First-principles data

1. hexagonal CdTe (P63mc): DFT (PBEsol) cell length a 4.569 Å, lattice parameter c 7.494 Å, ρ_calc 5.884 g cm⁻³, average nearest-neighbor distance 2.801 Å, shortest Te–X distance (X in the first shell) 2.801 Å, maximum first-shell bond length around tellurium 2.805 Å; vs measured: a = 4.57, c = 7.47 Å (hexagonal), density = 5.9 g/cm³ (wurtzite, 300 K)
2. tetragonal ordered Hf0.5Zr0.5O2 (P-4m2), +1.5% isotropic strain within the (100) plane: GW (G₀W₀@PBE) calculated energy gap 5.9 eV
3. trigonal In2AlP2As (P3m1), +3% isotropic strain within the (0001) plane: GFN1-xTB (tight binding) volume per atom 25 A^3/atom
4. NbNi2Ga (P4/mmm): DFT (PBE) volume per atom 13 A^3/atom
5. O3-type NaVS2: revPBE (remark: not the ground state) volume per atom 19 A^3/atom; vs measured: NaVS2 (R3m): volume = 16.98 Å³/atom (diffraction)
6. trigonal ordered ZnSe0.5Te0.5 (P3m1): DFT (LDA) volume per atom 24 A^3/atom
7. HfCoCuAl (Pmm2): SCAN calculated energy gap 0.0 eV
8. rhombohedral Zn7Se2Te5 (R3m), -2.4% isotropic strain within the (0001) plane: vdW-DF-cx calculated energy gap 0.4 eV